DFT results

formula & symmetry & system & functional & volume [Å³ per atom] & experimental value \\
\hline
ordered ZrTa1.5Nb0.5N & P4mm, tetragonal & +0.8% (001) biaxial strain & r²SCAN & 15.5 & - \\
Ta3CrW2C3 & P3m1 & - & HSE06 & 12.5 & - \\
Na2CdSiSe3Te & Cm, monoclinic & at 0.5 gigapascals & SevenNet-l3i5 (machine-learned potential) & 28.3 & - \\
Y5C & R-3m, rhombohedral & uniaxial [1-100] strain of +1.2% & MACE-MPA-0 (machine-learned potential) & 27.9 & - \\
YTiVIr2 & I-4m2, tetragonal & - & HSE06 & 18.3 & - \\
Fe4Pt5Ni & P4/mmm, tetragonal & at 1.5 gigapascals & EAM (force field) & 12.7 & - \\
rock-salt CdS & Fm-3m & - & LDA & 19.1 & CdS (F-43m): volume = 24.81 Å³/atom (diffraction) \\
Ti2VSi3 & Amm2, orthorhombic & -1% (010) biaxial strain & LDA & 13.2 & - \\
Ta2Nb3Ag & Cmmm, orthorhombic & - & r2SCAN+rVV10 & 17.7 & - \\
rock-salt SnS & Fm-3m, cubic & at 3 gigapascals & revTPSS & 23.2 & SnS (Fm-3m) at ambient pressure: volume = 24.39 Å³/atom (diffraction) \\
Ag12Sn2BiSb & I4/mmm & - & MACE-MPA-0 (machine-learned potential) & 20.2 & - \\
La4BiAs2Te & P2/m, monoclinic & - & r²SCAN & 32.4 & - \\
Co2Pd3Ni4 & C2/m, monoclinic & - & EAM (force field) & 12.5 & - \\
HfZrAg4 & Immm & - & MACE-MPA-0 (machine-learned potential) & 19.2 & - \\
NiCoAl4 & P3m1 & - & PET-OMat-S (machine-learned potential) & 13.7 & - \\
Cu2PtAl3 & P4/mmm, tetragonal & - & PBEsol & 13.5 & - \\